Simulation summary

## KOH (caustic potash) (R3m)
BLYP results
atomic volume: 16.6 Å³/atom
experiment: KOH (P21/c): volume 14.04 Å³/atom (diffraction)

## lanthanum yttrium scandium oxide (La3YSc2O6) (C2/m)
r2SCAN meta-GGA results
atomic volume: 20.0 Å³/atom

## Ga4As3Bi (P-43m)
DFT (PBEsol) results
atomic volume: 25.0 Å³/atom

## intermetallic Mn3Co (P63/mmc), under 2 GPa
SevenNet-l3i5 (machine-learned potential) results
atomic volume: 10.5 Å³/atom

## CaMgAl4 (F-43m)
DFT-LDA results
atomic volume: 19.3 Å³/atom

## lead mercury selenide (PbHgSe2) (I-42d)
PET-MAD-S 1.6 (machine-learned potential) results
atomic volume: 34.5 Å³/atom

## Hg2Mg2SSe3 (Pm)
DFT (PBEsol) results
atomic volume: 26.6 Å³/atom

## nickel copper nitride (Ni7CuN2) (P4/mmm)
DFT (PBEsol) results
atomic volume: 10.0 Å³/atom

## delta-tripotassium hexafluoroaluminate
r2SCAN meta-GGA results
atomic volume: 15.6 Å³/atom

## Au2AgIn2Sn (R3m), -1.2% biaxial strain in the (0001) plane
DFT (PBEsol) results
atomic volume: 22.3 Å³/atom

## indium gallium phosphide (In2GaP3) (Immm)
r2SCAN meta-GGA results
atomic volume: 19.4 Å³/atom

## FeSe2 (iron diselenide) (C2/m)
GAM results
atomic volume: 17.9 Å³/atom
experiment: FeSe2 (Pnnm): volume 16.48 Å³/atom (50 K, diffraction)